At the HSE06@PBE level, niobium pentoxide (Pmmn, no. 59) ((010) in-plane biaxial strain of +2.25%) shows a calculated band-gap energy of 4.3 eV. In experiments on unstrained Nb2O5 (orthorhombic, Pbam), the band gap is 3.5 eV.
According to WC, SrBi₂TiO₆ (P4/mmm, no. 123) has a calculated band-gap energy of 0.0 eV.
According to HSE06@PBE, ordered GeS₀.₅Se₀.₅ (Pmn2₁, no. 31) (shear strain of +2.4% between the [100] and [001] directions) has a calculated band-gap energy of 1.5 eV. In experiments on unstrained GeS0.5Se0.5 (alloy, Pnma), the band gap is 1.28 eV (optical absorption).
According to DFT (r2SCAN), alpha-Al2S3 (P61) (+1% biaxial strain in the (0001) plane) has a calculated band-gap energy of 3.6 eV. Experimentally, unstrained Al2S3 (P61) has a band gap of 4.1 eV.
At the r2SCAN+D3(BJ)-ATM level, CdSn₂O₃ (C2/m, no. 12) ([010] axis strained uniaxially by +1.2%) shows a calculated band-gap energy of 1.5 eV.
At the DFT-PBEsol level, Ge₃Sn₂C₃ (P3m1, no. 156) (external pressure of 2 GPa) shows a calculated band-gap energy of 0.0 eV.
At the HSE06@PBE level, ordered Ga₀.₅Al₀.₅N (P3m1, no. 156) (+2.4% (0001) biaxial strain, out-of-plane dimension fixed) shows a calculated band-gap energy of 3.5 eV.
According to DFT-PBEsol, Mn3Cd3O8 (C2/m) (+1.5% uniaxial strain along [010]) has a calculated band-gap energy of 0.0 eV.
According to DFT (r2SCAN), brucite-type H₂CoO₂ ((0001) in-plane biaxial strain of +1.6%) has a calculated band-gap energy of 0.0 eV.
At the HSE06@PBE level, Mg₂ZnO₃ (Pmmm, no. 47) (external pressure of 1.5 GPa) shows a calculated band-gap energy of 4.4 eV.
According to hybrid DFT (HSE06), PbSnSeTe (R3m, no. 160) has a calculated band-gap energy of 0.4 eV.
At the HSEsol level, copper strontium tin selenide (Ama2, no. 40) shows a calculated band-gap energy of 1.2 eV.
At the GLLB-SC level, GaAl3As4 (Amm2) (-1.2% biaxial strain in the (100) plane) shows a calculated band-gap energy of 1.8 eV. In experiments on unstrained Ga0.25Al0.75As (alloy, F-43m), the band gap is 2.0 eV (300 K, indirect, Schottky barrier photoresponse).
According to HSE06@PBE, magnesium phosphide (Pn-3m, no. 224) ((111) in-plane biaxial strain of -1.5%) has a calculated band-gap energy of 1.7 eV. In experiments on unstrained Mg3P2 (Ia-3), the band gap is 1.6 eV (approximate value).
At the PBE0@PBE level, In₂GeSiO₇ (Cm, no. 8) shows a calculated band-gap energy of 5.0 eV.
According to LAK, lead chloride (Cmce, no. 64) has a calculated band-gap energy of 3.4 eV. Experimentally, PbCl2 (orthorhombic, Pnma) has a band gap of 4.86 eV (5 K, from n=1 and n=2 excitons, assumed hydrogenic, exciton series).
According to r2SCAN+rVV10, YSeH (P-6m2, no. 187) (uniaxial ε_[11-20] = +2.4%, ε⊥ = 0) has a calculated band-gap energy of 1.9 eV.
At the DFT-PBE level, cubic aluminum arsenide shows a calculated band-gap energy of 1.5 eV. Experimentally, it has a band gap of 2.16 eV (cubic, indirect).
At the DFT-PBEsol level, zinc silicon nitride (P3m1, no. 156) (+2.4% (0001) biaxial strain, out-of-plane dimension fixed) shows a calculated band-gap energy of 0.4 eV.
According to HSE06@PBE, Li₂GeWO₆ (R-3, no. 148) ((10-10) in-plane biaxial strain of +2.4%) has a calculated band-gap energy of 4.0 eV.
According to DFT-PBE, ordered Zr₀.₆Ti₀.₄N (I4/mmm, no. 139) has a calculated band-gap energy of 0.0 eV.
At the DFT (LDA) level, ordered Sn₀.₂₅Ge₀.₅Si₀.₂₅ (Cm, no. 8) (R3m atomic arrangement with 75% mixed pairs) shows a calculated band-gap energy of 0.0 eV.
At the B3LYP level, lead zirconate (P4mm, no. 99) shows a calculated band-gap energy of 3.7 eV.
At the HSEsol level, InAlZnO₄ (R3m, no. 160) shows a calculated band-gap energy of 3.5 eV.